First-principles data

When GeSi2N4 (Pm) is calculated with PBEsol, the lattice constant a is 7.739 Å, the lattice constant b is 2.967 Å, the lattice constant c is 7.768 Å, the density is 3.961 g/cm³, the mean distance to the nearest neighbour is 1.749 Å and the β of the conventional cell is 119.7 °. We ran PBE on La2MgNi2 (P4/mbm) and found that its lattice constant a is 7.589 Å and its lattice constant c is 3.932 Å. In the lab, it shows a = 7.645 Å (X-ray diffraction). When CuIn2Sn2 (I4/mmm) is calculated with PBEsol, the lattice constant a is 3.149 Å, the lattice constant c is 23.00 Å, the density is 7.725 g/cm³ and the mean distance to the nearest neighbour is 2.971 Å. We ran PBEsol on CeLaRu4 (F-43m) (at 16 GPa) and found that its lattice constant a is 7.333 Å, its density is 11.51 g/cm³, its mean distance to the nearest neighbour is 2.739 Å, its shortest distance from Ru to its first shell of neighbours is 2.589 Å, its longest distance from Ru to its first shell of neighbours is 2.596 Å and its change in volume is -7.449 %. We ran PBEsol on cubic perovskite CsHgF3 (Pm-3m) and found that its lattice constant a is 4.579 Å, its density is 6.754 g/cm³, its mean distance to the nearest neighbour is 2.479 Å, its shortest distance from Cs to its first shell of neighbours is 3.238 Å and its longest distance from Cs to its first shell of neighbours is 3.238 Å. In experiments on it, a = 4.57 Å. When Ge2Si (Pmn2_1) (-3% uniaxial strain along [001]) is calculated with LDA, the lattice constant a is 3.958 Å, the lattice constant b is 11.89 Å, the lattice constant c is 5.365 Å, the density is 4.562 g/cm³, the mean distance to the nearest neighbour is 2.381 Å and the shortest distance from Ge to its first shell of neighbours is 2.371 Å. When ordered WSe1.25Te0.75 (Cm) (+2.4% biaxial strain in the (100) plane) is calculated with PBE+D3(BJ), the lattice constant a is 26.87 Å, the lattice constant b is 3.442 Å, the lattice constant c is 5.940 Å, the density is 9.338 g/cm³, the mean distance to the nearest neighbour is 2.596 Å and the shortest distance from W to its first shell of neighbours is 2.547 Å. We ran PBEsol on BrCrMgP (Pmm2) and found that its lattice constant a is 3.823 Å, its lattice constant b is 4.390 Å, its lattice constant c is 5.806 Å, its density is 3.189 g/cm³, its mean distance to the nearest neighbour is 2.438 Å and its shortest distance from Mg to its first shell of neighbours is 2.456 Å. We ran r2SCAN+D3(BJ) on In2PTe (Imma) (at 4 GPa) and found that its lattice constant a is 6.855 Å, its lattice constant b is 7.014 Å, its lattice constant c is 8.070 Å, its density is 6.646 g/cm³, its mean distance to the nearest neighbour is 2.732 Å and its shortest distance from P to its first shell of neighbours is 2.670 Å. When ordered TlInI0.5Cl0.5Br (P4mm) is calculated with PBE, the lattice constant a is 5.771 Å, the lattice constant c is 8.492 Å, the density is 5.640 g/cm³, the mean distance to the nearest neighbour is 3.267 Å, the shortest distance from Br to its first shell of neighbours is 3.227 Å and the longest distance from Br to its first shell of neighbours is 4.348 Å. We ran PBEsol on Cu5Gd (P6/mmm) (+1% biaxial strain in the (0001) plane) and found that its lattice constant a is 5.037 Å, its lattice constant c is 3.987 Å, its density is 9.004 g/cm³, its mean distance to the nearest neighbour is 2.541 Å, its shortest distance from Gd to its first shell of neighbours is 2.908 Å and its longest distance from Gd to its first shell of neighbours is 3.212 Å. Measurements on unstrained Cu5Gd (CaCu5 type, P6/mmm) find a = 5.02, c = 4.12 Å. When Y3Ni6Si2 (Im-3m) is calculated with PBE, the lattice constant a is 8.766 Å. We ran PBEsol on CHf4N2 (I-4m2) and found that its lattice constant a is 4.514 Å, its lattice constant c is 9.105 Å, its density is 13.50 g/cm³, its mean distance to the nearest neighbour is 2.220 Å, its shortest distance from N to its first shell of neighbours is 2.169 Å and its longest distance from N to its first shell of neighbours is 2.276 Å. When Bi2FeO6Ru (R3) (-0.5% biaxial strain in the (0001) plane) is calculated with PBEsol, the lattice constant a is 5.590 Å, the lattice constant c is 13.41 Å, the density is 9.207 g/cm³, the mean distance to the nearest neighbour is 2.065 Å, the shortest distance from Fe to its first shell of neighbours is 1.967 Å and the longest distance from Fe to its first shell of neighbours is 2.103 Å. When ordered Hf0.25Ti0.75O2 (Immm) (+2.4% biaxial strain in the (001) plane) is calculated with r²SCAN, the lattice constant a is 6.200 Å, the lattice constant b is 6.718 Å, the lattice constant c is 6.557 Å, the density is 5.474 g/cm³, the mean distance to the nearest neighbour is 1.990 Å and the shortest distance from Ti to its first shell of neighbours is 1.973 Å. We ran PBE on NiPtSi2 (Pmn2_1) (-3% uniaxial strain along [010]) and found that its lattice constant a is 3.565 Å, its lattice constant b is 5.248 Å, its lattice constant c is 5.881 Å, its density is 9.356 g/cm³, its mean distance to the nearest neighbour is 2.366 Å and its shortest distance from Ni to its first shell of neighbours is 2.380 Å. We ran PBE on α-N4Si3 (+1.5% biaxial strain in the (0001) plane) and found that its lattice constant a is 7.926 Å, its lattice constant c is 5.616 Å, its density is 3.049 g/cm³, its mean distance to the nearest neighbour is 1.749 Å, its shortest distance from N to its first shell of neighbours is 1.741 Å and its longest distance from N to its first shell of neighbours is 1.769 Å. Experimentally, unstrained N4Si3 (α, P31c) has a = 7.75, c = 5.618 Å and a density of 3.2 g/cm³ (ceramic, hot pressed). When NiRu2 (P-3m1) is calculated with PBEsol, the lattice constant a is 2.631 Å, the lattice constant c is 6.296 Å, the density is 11.48 g/cm³ and the mean distance to the nearest neighbour is 2.590 Å. We ran r²SCAN on ordered In0.75Ga0.25Te0.875S0.125 (Amm2) (-2% uniaxial strain along [100]) and found that its lattice constant a is 6.782 Å, its lattice constant b is 12.09 Å, its lattice constant c is 12.12 Å, its density is 5.864 g/cm³, its mean distance to the nearest neighbour is 2.816 Å and its shortest distance from S to its first shell of neighbours is 2.492 Å. We ran PBEsol on IrMg3 (P6_3/mmc) (+3% biaxial strain in the (0001) plane) and found that its lattice constant a is 4.677 Å, its lattice constant c is 8.110 Å, its density is 5.733 g/cm³, its mean distance to the nearest neighbour is 2.665 Å, its shortest distance from Mg to its first shell of neighbours is 2.653 Å and its longest distance from Mg to its first shell of neighbours is 3.042 Å. Experimentally, unstrained IrMg3 (P63/mmc) has a = 4.549, c = 8.229 Å (diffraction). We ran PBEsol on Bi2O8SbTa (Cm) (+1.5% biaxial strain in the (010) plane) and found that its lattice constant a is 15.19 Å, its lattice constant b is 3.919 Å, its lattice constant c is 5.620 Å, its density is 8.423 g/cm³, its mean distance to the nearest neighbour is 2.026 Å and its shortest distance from O to its first shell of neighbours is 1.886 Å. We ran rev-vdW-DF2 on NbW2ReS8 (Pmm2) (+0.8% uniaxial strain along [001]) and found that its lattice constant a is 3.175 Å, its lattice constant b is 12.37 Å, its lattice constant c is 5.556 Å, its density is 6.874 g/cm³, its mean distance to the nearest neighbour is 2.415 Å and its shortest distance from Re to its first shell of neighbours is 2.404 Å. We ran PBE on Bi (P4/nmm) (at 1.5 GPa) and found that its lattice constant a is 4.569 Å, its lattice constant c is 3.258 Å, its density is 10.21 g/cm³, its mean distance to the nearest neighbour is 3.249 Å, its longest distance from Bi to its first shell of neighbours is 3.258 Å and its change in volume is -3.517 %. Measurements on Bi (phase not stated) at ambient pressure find a density of 9.8 g/cm³ (solid phase). We ran PBE on GdGa3O6 (Cm) and found that its lattice constant a is 12.90 Å, its lattice constant b is 3.267 Å, its lattice constant c is 6.114 Å, its density is 6.080 g/cm³, its mean distance to the nearest neighbour is 1.924 Å and its β of the conventional cell is 101.5 °. We ran PBE on murdochite-type MnNi6O8 (remark: not the ground state) and found that its lattice constant a is 8.394 Å, its density is 6.009 g/cm³, its mean distance to the nearest neighbour is 2.012 Å, its shortest distance from Ni to its first shell of neighbours is 2.099 Å and its longest distance from Ni to its first shell of neighbours is 2.107 Å. Experiment gives it a = 8.306 Å (cubic, powder X-ray diffraction). When Tm5Ni6Cd11 (Cmmm) is calculated with PBE, the lattice constant a is 14.79 Å, the lattice constant b is 14.87 Å and the lattice constant c is 4.000 Å. When C3Nb2Ta (Immm) (+2% biaxial strain in the (001) plane) is calculated with LDA, the lattice constant a is 3.190 Å, the lattice constant b is 4.510 Å, the lattice constant c is 9.274 Å, the density is 10.03 g/cm³, the mean distance to the nearest neighbour is 2.218 Å and the shortest distance from Ta to its first shell of neighbours is 2.207 Å. When ε-Ag3Sn (Pmmn) (+4.5% biaxial strain in the (010) plane) is calculated with PBEsol, the lattice constant a is 5.002 Å, the lattice constant b is 5.707 Å, the lattice constant c is 5.354 Å, the density is 9.611 g/cm³, the mean distance to the nearest neighbour is 2.849 Å and the shortest distance from Sn to its first shell of neighbours is 2.856 Å. As measured, Ag3Sn (Pmmn) has a = 4.78, b = 5.968, c = 5.184 Å (diffraction, on the paper's own axes). As measured, unstrained Ag3Sn (Pmmn) has a density of 9.83 g/cm³ (aged filings). We ran PBE on ordered YSc0.5In0.5N2 (I-4m2) (+4.5% biaxial strain in the (001) plane) and found that its lattice constant a is 5.008 Å, its lattice constant c is 9.189 Å, its density is 5.671 g/cm³, its mean distance to the nearest neighbour is 2.271 Å, its shortest distance from N to its first shell of neighbours is 2.205 Å and its longest distance from N to its first shell of neighbours is 2.506 Å. When NbO10SbTa2 (Pm) (+1% uniaxial strain along [100]) is calculated with PBE, the lattice constant a is 3.932 Å, the lattice constant b is 3.874 Å, the lattice constant c is 13.11 Å, the density is 6.127 g/cm³, the mean distance to the nearest neighbour is 1.914 Å and the shortest distance from Ta to its first shell of neighbours is 1.862 Å. We ran r2SCAN+D3(BJ) on ordered PtS0.2Se1.2Te0.6 (P3m1) (-0.5% biaxial strain in the (0001) plane) and found that its lattice constant a is 3.789 Å, its density is 9.410 g/cm³, its mean distance to the nearest neighbour is 2.551 Å, its shortest distance from Pt to its first shell of neighbours is 2.463 Å, its longest distance from Pt to its first shell of neighbours is 2.655 Å and its strain normal to the (0001) plane is 1.369 %. We ran PBEsol on CoNiSi6Ti (P3m1) (+2% uniaxial strain along [1-100]) and found that its lattice constant a is 3.707 Å, its lattice constant c is 10.71 Å, its density is 4.418 g/cm³, its mean distance to the nearest neighbour is 2.315 Å, its shortest distance from Ti to its first shell of neighbours is 2.587 Å and its longest distance from Ti to its first shell of neighbours is 2.829 Å.